Compound; Symmetry; System; Functional; Result; experiment
cubic GdZrIr4; F-43m; -; r²SCAN; bulk modulus 235 GPa; -
rhombohedral Li2HgO2; R-3; -; HSE06; computed Eg (direct) 3.87 eV; -
MnF3; C2/m; -; r2SCAN+U; atomic volume 14.2 Å^3/atom; MnF3 (C2/c): volume 12.55 Å³/atom (diffraction)
triclinic ScHfBr4F2; P-1; -; r2SCAN+rVV10; formation energy from the elements -2.50 eV per atom; -
orthorhombic KNaZnPb; Pmmn; -; r2SCAN+rVV10; atomic volume 31.1 Å^3/atom; -
marcasite-type RuAs2; Pnnm; -; PBE; formation energy from the elements -0.38 eV per atom; -
tetragonal SrB2C2; I4/mcm; -; r²SCAN; formation energy from the elements -0.38 eV per atom; -
orthorhombic Cu3Fe5S8; Pmc21; -; r²SCAN; magnetic moment per atom 0.00 μ_B/atom; -
orthorhombic Cs2TlTaS4; P21212; -; r2SCAN+rVV10; "theoretical density 4.89 g/cc; energy above the lowest-energy combination of other phases 29 meV/atom; atomisation energy per atom 4.34 eV per atom"; -
cubic K3GaF6; Fm-3m; -; r2SCAN+rVV10; formation energy from the elements -3.08 eV per atom; -
cubic MnNiP; F-43m; -; PBE; formation energy from the elements -0.29 eV per atom; -
hexagonal Ti3B4C; P63/mmc; -; r²SCAN; magnetic moment per atom 0.00 μ_B/atom; -
inverse spinel Zn2SnO4; Imma; -; r²SCAN; "theoretical density 6.42 g/cc; energy above the lowest-energy combination of other phases 19 meV/atom; atomisation energy per atom 4.23 eV per atom"; Zn2SnO4 (spinel, Fd-3m): density 6.393 g/cm³ (X-ray density)
cubic NaCu3TiS4; P-43m; -; PBE; magnetic moment per atom 0.00 μ_B/atom; -
orthorhombic Cs2NaAlBi2; Ibam; -; PBE; magnetic moment per atom 0.00 μ_B/atom; -
monoclinic PbS2O7; C2/c; -; PBE; atomic volume 19.3 Å^3/atom; -
monoclinic Ac2NiCoO6; C2/m; -; r2SCAN+U; "magnetisation μ0M 0.29 T; E(lowest non-FM order) − E(FM) 25 meV per magnetic atom"; -
orthorhombic SrLaZnInSe5; Cmc21; -; r2SCAN+rVV10; computed band gap 0.95 eV; -
Chevrel-phase Mo3Te4; -; -; r²SCAN; magnetic moment per atom 0.00 μ_B/atom; -
tetragonal NaBa2CuO4; I4/mmm; -; r²SCAN; atomic volume 16.0 Å^3/atom; -
Zr4NiPt; I422; -; r²SCAN; formation energy from the elements -0.57 eV per atom; -
half-Heusler ZrPtSn; -; -; PBE0; atomic volume 21.4 Å^3/atom; -
Rb2CuSbBr6; Fm-3m; -; HSEsol; computed band gap 1.07 eV; -
rhombohedral Ti3W2C5; R-3m; no spin; r²SCAN; bulk modulus 319 GPa; -
orthorhombic Ti4Be4Al; Immm; -; r²SCAN; "theoretical density 3.59 g/cc; DOS at the Fermi level 0.507 per eV per atom"; -
monoclinic ThTeO4; P2/c; -; r2SCANh; "computed Eg (direct) 3.24 eV; theoretical density 8.16 g/cc; energy above the lowest-energy combination of other phases 225 meV/atom"; -
orthorhombic Co(NH2)2; Ibam; -; r2SCAN+rVV10; "theoretical density 2.51 g/cc; energy above the lowest-energy combination of other phases 103 meV/atom; atomisation energy per atom 3.60 eV per atom"; -
orthorhombic Cs3Ag3Bi2; Cmcm; -; r2SCAN+rVV10; "theoretical density 6.15 g/cc; energy above the lowest-energy combination of other phases 41 meV/atom; atomisation energy per atom 2.42 eV per atom"; -
cubic BaAg2; Fd-3m; -; PBE; atomic volume 26.9 Å^3/atom; BaAg2 (Imma): volume 27.99 Å³/atom (293 K, diffraction)
Tl2Ni3S4; Fddd; -; PBE; atomic volume 21.7 Å^3/atom; -
Fe5Nb2O12; R3; -; r2SCAN+rVV10; computed Eg (direct) 0.68 eV; -
cubic Fe3AuN; Pm-3m; -; r²SCAN; atomic volume 11.7 Å^3/atom; -